DFT results

C6H6In2F2O4 (P-1), at 2 gigapascals by PET-OMat-S+D3(BJ) (machine-learned potential) -> average volume per atom 10.1 Å^3/atom
aluminium tetraoxycarbide (Cmc21) by HSE06 hybrid DFT -> average volume per atom 12.4 Å^3/atom; vs experimental value: volume 12.46 Å³/atom (diffraction)